DFT results

r²SCAN predicts that a freestanding sheet of 3R-tantalum disulfide (R3m, No. 160) (1 ML) has an electron work function of 6.04 eV. Measurements on TaS2 (P63/mmc) find a work function of 5.6 eV.

PBE+D3 gives a (0001) film of Ge3N4 (about 8 Å thick, with As for the outermost N) an EA of 4.47 eV.